compound; symmetry; case; experimental value; theory; remark; top optical phonon [cm⁻¹]
AlLaS3; R-3c; -; -; PBEsol; without LO-TO splitting; 384
NbOBr3; Aem2; -; -; PET-OMat-S+D3(BJ) (machine-learned potential); without LO-TO splitting; 868
MnOs6Ga; P-6m2; -; -; MACE-MPA-0 (machine-learned potential); without LO-TO splitting; 220
Sc2MgTe4; Ama2; -; -; PBEsol; without LO-TO splitting; 266
PtFeTi2; P4/mmm; -; -; PBEsol; without LO-TO splitting; 330
PdV5; C2/m; -; -; PET-OMAD-S (machine-learned potential); without LO-TO splitting; 310
Bi2InSe4; R-3m; -; -; GFN1-xTB (tight binding); without LO-TO splitting; 187
La2FeIr4Si3; P-4m2; -; -; r2SCAN; "not the ground state; without LO-TO splitting"; 419
TiSr3SiO7; I4mm; -; -; PBEsol; without LO-TO splitting; 744
Sn3Sb; I-42d; -; -; PBEsol; without LO-TO splitting; 129
AuAgCaGeS4; C2; -; -; PET-OMAD-S+D3(BJ) (machine-learned potential); without LO-TO splitting; 402
Cu2MgI4; I-42m; -; -; MACE-MPA-0+D3(BJ) (machine-learned potential); without LO-TO splitting; 238
Al2PN; Amm2; -; -; rev-vdW-DF2; without LO-TO splitting; 711
wurtzite ZnS; P63mc; started as wurtzite; ZnS (F-43m): highest zone-centre phonon = 277 cm⁻¹ (Raman scattering at room temperature); PBEsol; without LO-TO splitting; 337
NbAg3S3Se; R3m; -; -; PET-OMat-S (machine-learned potential); without LO-TO splitting; 380
Ga4HgAs4S; R3m; -; -; PBEsol; without LO-TO splitting; 347